Simulation summary

We ran DFT-HSE06 on CoNb2TiHf3Sb2 (space group Amm2) and found that its enthalpy of formation is -0.4 eV atom⁻¹.

When the neutral tellurium vacancy (V_{Te}) (site 2 of 2) in Hf3Se4Te2 (space group P3m1) (36-atom simulation cell, with respect to the elemental phases) is calculated with rVV10, the ΔEf is 3.0 eV.

We ran OFR2 on In2Cu3Pd4 (space group C2/m) (remark: doubtful: it includes the strain energy of another functional's geometry) and found that its enthalpy of formation is -0.3 eV atom⁻¹.

We ran SCAN+rVV10 on Rh2PtCdO6 (space group Cmmm) and found that its near-Fermi-level density of states (DOS, window half-width ≈ 0.4 eV) is 0.612 states/eV per atom.

When the (110) surface of Au2YMg (space group P4/mmm) (7.2 Å thick film) is calculated with PET-OMat-S (machine-learned potential), the specific surface energy is 0.7 J/m^2.

When Fe3Ge2 (space group C2/m) is calculated with DFT-r2SCAN, the cell parameter a is 8.684 angstrom, the b-axis lattice constant is 5.014 angstrom and the cell parameter along the c axis is 6.947 angstrom.

We ran DFT-PBEsol on neutral antisite lanthanum on the indium sublattice (La_{In}) in InLaF6 (space group Fm-3m) (32-atom supercell) and found that its calculated widest band gap in the vicinity of the Fermi level is 6.048 eV and its calculated energy separation between the highest filled and lowest empty states is 6.048 eV.

We ran DFT-r2SCAN on a tungsten atom occupying a chromium lattice site (W_{Cr}) (site 1 of 2) in Cr2BiAgO8 (space group I-4) (1 of 8 replaced) and found that its cell parameter a is 5.103 angstrom, its cell parameter along the c axis is 11.62 angstrom, its average distance from the dopant site to its 4 nearest neighbors is 1.785 angstrom and its change in cell volume per atom is 1.321 %.

We ran DFT-HSE06 on the (100) surface of AlGa3Ca (space group I4mm) (13.0 Å thick film) and found that its vacuum work function is 3.9 eV.

We ran DFT-PBEsol on NiCoFe (space group Pnma) and found that its total magnetic moment per atom is 1.5 μB/atom. Experiment gives Fe0.3333Co0.3333Ni0.3333 (alloy, Fm-3m) a saturation moment per atom of 1.7 μB (5 K, SQUID magnetometry).

We ran HSE06+D3(BJ) on a neutral selenium self-interstitial (Se_{i}) in Sn2ZrSe6 (space group P-3m1) (36-atom supercell) and found that its calculated widest band gap in the vicinity of the Fermi level is 0.499 eV and its calculated energy separation between the highest filled and lowest empty states is 0.499 eV.

When an iodine atom occupying a tellurium lattice site (I_{Te}) (5-fold site) in SnBa2Te3 (space group P-1) (1 of 18 replaced) is calculated with N12 (remark: doubtful: it includes the strain energy of another functional's geometry), the ΔE_sub is 0.4 eV.

When the (110) surface of Nb5Pd4As4 (space group I4/m) (7.4 Å film) is calculated with DFT-PBEsol, the vacuum work function is 4.3 eV.

When Rh3NiTa2 (space group C2) is calculated with optPBE-vdW, the near-Fermi-level density of states (DOS, window half-width ≈ 0.4 eV) is 1.060 states/eV per atom.

When a (11-20) film of Mg2LaZn2Sn2 (about 9 Å thick (on the ordered crystal's own axes), with Li for the outermost Mg) is calculated with DFT-r2SCAN, the near-Fermi-level density of states (DOS, window half-width ≈ 0.2 eV) is 0.249 states/eV per atom.

We ran DFT-HSE06 on the (11-20) surface of Hf2YN3 (space group P-3m1) (9.7 Å thick film) and found that its vacuum work function is 3.0 eV.